We ran GGA-PBE on Al1 In1 N2 (P3m1, trigonal) (+0.5% strain applied along the [0001] axis) and found that its energy relative to the unstrained structure is 0.219 meV atom⁻¹ and its σ$_{uniaxial}$ (tensile > 0) is 1.307 GPa.
When hexagonal H$_2$CdO$_2$ (biaxial ε$_∥$ = +1%, (0001) plane) is calculated with MACE-MPA-0+D3(BJ) (machine-learned potential), the V/N is 10.2 Å3/atom. As measured, unstrained H2CdO2 (Cm) has a volume of 9.85 Å³/atom (diffraction).